First-principles data

SevenNet-l3i5+D3(BJ) (machine-learned potential) gives Cl₂FLa in P6₃/mmc, no. 194 a volume per atom of 23.9 Å^3/atom.
PBEsol gives B₂FeW in Pnma, no. 62 (under uniaxial strain of +2% in the [001] direction) a volume per atom of 9.2 Å^3/atom.
r2SCAN gives Y2NiGe3 in P6/mmm (-1.5% biaxial strain in the (11-20) plane) a volume per atom of 19.2 Å^3/atom.
rVV10 predicts that GeBi2Sb2S7 in P-3m1 has a volume per atom of 25.2 Å^3/atom.
r2SCAN gives GaIn₃N₄ in R-3m, no. 166 a volume per atom of 11.9 Å^3/atom.
PET-OMAD-S+D3(BJ) (machine-learned potential) predicts that GeF4 in C2/c (+2% biaxial strain in the (010) plane) has a volume per atom of 15.4 Å^3/atom. Experimentally, unstrained GeF4 (I-43m) has a volume of 16.50 Å³/atom (diffraction).
HSE06 gives CoRu₅Sn₆ in C2/m, no. 12 (under biaxial strain of +2.4% in the (001) plane) (remark: doubtful) a volume per atom of 19.8 Å^3/atom.
PET-OMAD-S+D3(BJ) (machine-learned potential) predicts that Ag₂Cl₆Te in R-3, no. 148 (under biaxial strain of -0.5% in the (11-20) plane) has a volume per atom of 23.2 Å^3/atom.
r2SCAN gives Bi₂Fr₉Sb in Immm, no. 71 (under biaxial strain of -2.25% in the (010) plane) a volume per atom of 54.0 Å^3/atom.
MACE-MPA-0 (machine-learned potential) predicts that CoRu₂Si in F-43m, no. 216 has a volume per atom of 12.8 Å^3/atom.
LDA gives Na2TlNbO4 in I-42m (+2% biaxial strain in the (110) plane) a volume per atom of 15.8 Å^3/atom.
PBEsol predicts that CuNi₄Pt₅ in P4/mmm, no. 123 has a volume per atom of 12.9 Å^3/atom.